| Compound | Symmetry | System | Method | Remark | Result | lab value |
|---|---|---|---|---|---|---|
| HfAu2 | I4/mmm | - | r2SCAN | - | volume per atom 18.3 Å3/atom | - |
| Eu4CoSn12 | Im-3m | - | PBE+U | - | maximum spin magnetic moment on a single atom 6.730 μ_B | - |
| Ti3VS8 | P2/m | - | PBE+D3(BJ) | - | formation energy from the elements -1.30 eV per atom | - |
| 2H-SiGe | - | ε = -4.5% along [11-20], all other strain components zero | vdW-DF-C09 | without LO-TO splitting | highest phonon wavenumber at q = 0 (without LO–TO splitting) 427 1/cm | Si0.5Ge0.5 (diamond-type random alloy, Fd-3m): highest zone-centre phonon 490 cm⁻¹ (film, 300 K, Raman scattering) |
| Cu2MnAlO5 | P6_3/mmc | - | PBE+U | - | cell length a 3.151 Å; unit-cell parameter c 22.72 Å | - |
| BiAlO3 | R3m | -1.5% biaxial strain in the (0001) plane | r2SCAN | - | volume per atom 10.9 Å3/atom | - |
| SnGe2SiO8 | C2 | - | PET-OMat-S (machine-learned potential) | - | volume per atom 16.4 Å3/atom | - |
| K2FeCoSe4 | C2 | -1.2% biaxial strain in the (001) plane | MACE-MPA-0 (machine-learned potential) | - | E_strained − E_unstrained 0.759 meV atom⁻¹; average in-plane stress (σ_xx + σ_yy)/2 (tensile > 0) -0.365 GPa | - |